Simulation summary

We ran r2SCAN+D4 on C4OS5 [Pc, monoclinic] and found that its electron effective mass is 1.54 m_e. When MgBiF6 [R-3m] (at 8 GPa) is calculated with r2SCAN, the mean density of states in a window of roughly ±0.2 eV centred on EF is 0.311 states/eV per atom. When Y4Au4SiGe3 [Cm, monoclinic] ((010)-plane biaxial strain: +1.2%) is calculated with optB88-vdW, the mean density of states in a window of roughly ±0.4 eV centred on EF is 0.428 states/eV per atom. We ran rev-vdW-DF2 on MoSiO2 [P3m1, trigonal] (P = 1 GPa) and found that its mean density of states in a window of roughly ±0.2 eV centred on EF is 0.320 states/eV per atom and its average Fermi velocity is 5.602 10⁵ m/s. When Pt4NiCd [P4/mmm] is calculated with LDA (remark: doubtful), the net magnetization is 0.21 μ_B/atom. When NbCo7 [Fm-3m, cubic] is calculated with AM05, the mean density of states in a window of roughly ±0.2 eV centred on EF is 1.142 states/eV per atom, the near-EF spin polarization is -49.91 % and the maximum site-projected spin moment is 1.738 μB. When Mg2ZrTaN4 [Imma, orthorhombic] (ordered, space group Imma, 62% unlike pairs) is calculated with r2SCAN, the density is 7.328 g/cm³, the ⟨dNN⟩ is 2.182 Å, the length of lattice vector a is 6.240 Å, the lattice parameter b is 8.858 Å and the c-axis length is 6.180 Å. When rhombohedral perovskite LaCuO3 is calculated with SevenNet-l3i5 (machine-learned potential), the atomic volume is 11.8 A^3/atom. As measured, it has a volume of 11.54 Å³/atom (diffraction).